Computed values

PbHfO<sub>3</sub> (lead hafnate) [P4mm] by rSCAN => V/N 14.1 Å³/atom; vs observed: PbHfO3 (Pbam): volume = 13.97 Å³/atom (diffraction)
ReV3S4Se4 [No. 156], at 4 GPa by PBE+D3(BJ) => V/N 16.6 Å³/atom
Cu<sub>2</sub>SSe [R-3m] by PET-OMat-S (machine-learned potential) => V/N 15.6 Å³/atom
Ta<sub>4</sub>N<sub>5</sub> [I4/m], (110)-plane biaxial strain: +1% by SevenNet-l3i5 (machine-learned potential) => V/N 11.5 Å³/atom
GaAl<sub>7</sub> [P4/mmm] by DFT-r2SCAN => V/N 16.0 Å³/atom
ZrSSe [P3m1] by PBE+D3(BJ) => V/N 22.9 Å³/atom
ZnSiO<sub>3</sub> (zinc metasilicate) [R32] by SevenNet-0 (machine-learned potential) => V/N 9.2 Å³/atom; vs observed: ZnSiO3 (C2/c): volume = 11.05 Å³/atom (diffraction)
TaSi<sub>5</sub>C<sub>6</sub> [P3m1] by PET-OMat-S (machine-learned potential) => V/N 11.1 Å³/atom
InGa5P5Sb [P3m1] by DFT (LDA) => V/N 21.8 Å³/atom
Eu2Au2Cd [P4/mbm] by PBE+U => V/N 27.9 Å³/atom
fcc nickel by PET-OMat-S (machine-learned potential) => V/N 10.8 Å³/atom; vs observed: volume = 10.94 Å³/atom (diffraction)
Li5NCl2 [R-3m], at 6 GPa by DFT-PBEsol => V/N 11.8 Å³/atom
Cd2Hg5Se7 [R3m] by WC => V/N 29.5 Å³/atom
Ge<sub>3</sub>Si<sub>3</sub>N<sub>8</sub> [P-6], (0001)-plane biaxial strain: +2% by SevenNet-l3i5 (machine-learned potential) => V/N 12.0 Å³/atom
Nb3WSi8 [Immm] by MACE-MPA-0 (machine-learned potential) => V/N 14.3 Å³/atom
PdPtCu<sub>6</sub> [Fm-3m] by PET-OMat-S (machine-learned potential) => V/N 12.8 Å³/atom